Simulation summary

Au4Cd3Zr2 [P-3m1]
functional: HSEsol
volume: 19 Å³/atom

Cd3La3RhSn2 [P-62m]
functional: PET-MAD-S 1.6 (machine-learned potential)
volume: 26 Å³/atom

B2GaIn2N5 [R3m]
functional: PET-OMat-S (machine-learned potential)
volume: 11 Å³/atom

C7H8N4Te [P21], (010) biaxial strain, ε = -1%
functional: r²SCAN+D3(BJ)
volume: 11 Å³/atom

Cl6CuInTi [P312], (0001) biaxial strain, ε = -1.5%
functional: DFT (PBEsol)
volume: 25 Å³/atom

C3MoTaTi [P3m1]
functional: PET-OMat-S (machine-learned potential)
volume: 11 Å³/atom

FeIn5Y3 [P-62m]
functional: SevenNet-l3i5 (machine-learned potential)
remark: not the ground state
volume: 24 Å³/atom

Ba2BiO6Ta [R-3], under 4 GPa
functional: DFT (PBEsol)
volume: 15 Å³/atom

Ca2I6Mn [R-3]
functional: rev-vdW-DF2
volume: 38 Å³/atom

Al3As3InSb [P3m1]
functional: PET-MAD-S 1.6 (machine-learned potential)
volume: 26 Å³/atom

CrPRu [Pnma], under 7.5 GPa
functional: MACE-MPA-0 (machine-learned potential)
remark: doubtful: it relaxed to a cell whose proportions differ from the given one's by over 8%
volume: 12 Å³/atom

Cu4AgAl5 [P4/mmm], +1.2% uniaxial strain along [110]
functional: PET-OMAD-S (machine-learned potential)
volume: 14 Å³/atom

CaCoIrSi2 [F222], F222 configuration
functional: DFT (PBEsol)
volume: 16 Å³/atom

Co4Ga [I4/m], -2.4% biaxial strain in the (001) plane
functional: DFT-LDA
volume: 10 Å³/atom

C6H8N2O2 [P21/c]
functional: r²SCAN+D3(BJ)
volume: 8 Å³/atom
measured: volume 8.64 Å³/atom (173 K, diffraction)

NaGaTe2 [P-4m2], -0.5% biaxial strain in the (001) plane
functional: DFT (PBEsol)
volume: 33 Å³/atom

MgPt4Ti2Zn [R-3m]
functional: r²SCAN+SOC
volume: 15 Å³/atom

orthorhombic chromium monoboride
functional: PET-OMAD-S (machine-learned potential)
volume: 8 Å³/atom
measured: volume 8.50 Å³/atom (diffraction)

HgSeTeZn [Pmn21], uniaxially strained by +1% along [100]
functional: r2SCAN meta-GGA
volume: 29 Å³/atom

Cu3MoSe4 [P-43m]
functional: DFT (PBEsol)
volume: 21 Å³/atom

AgAuPd2Sn4 [P-3m1], uniaxially strained by +0.5% along [0001]
functional: OFR2
volume: 21 Å³/atom

Co7Nb2 [C2/m], (100) biaxial strain, ε = -0.8%
functional: DFT (PBEsol)
volume: 12 Å³/atom

Cu2Ga5Ti [I4/mmm], (001) biaxial strain, ε = -0.5%
functional: DFT (PBEsol)
volume: 14 Å³/atom

CGe7 [Pmm2]
functional: GFN1-xTB (tight binding)
volume: 21 Å³/atom

Co7Nb6 mu phase
functional: r2SCAN meta-GGA
volume: 14 Å³/atom

As2CdCs4 [R-3m]
functional: HSE06 hybrid DFT
volume: 49 Å³/atom

BaPdSb [P63/mmc]
functional: r²SCAN+SOC
volume: 30 Å³/atom

Co3MoSi2 [P4/mmm]
functional: DFT (PBEsol)
volume: 11 Å³/atom

Cd4HgSe5TeZn [Cm], uniaxially strained by -1.5% along [001]
functional: DFT (PBEsol)
volume: 28 Å³/atom

Sb4Sc2Zn [P-4m2], (001) biaxial strain, ε = +0.8%
functional: DFT (PBEsol)
volume: 23 Å³/atom

B20 PtAl [P213]
functional: r2SCAN meta-GGA
volume: 15 Å³/atom

Hf2PtGe [P21/m]
functional: HSE06 hybrid DFT
volume: 19 Å³/atom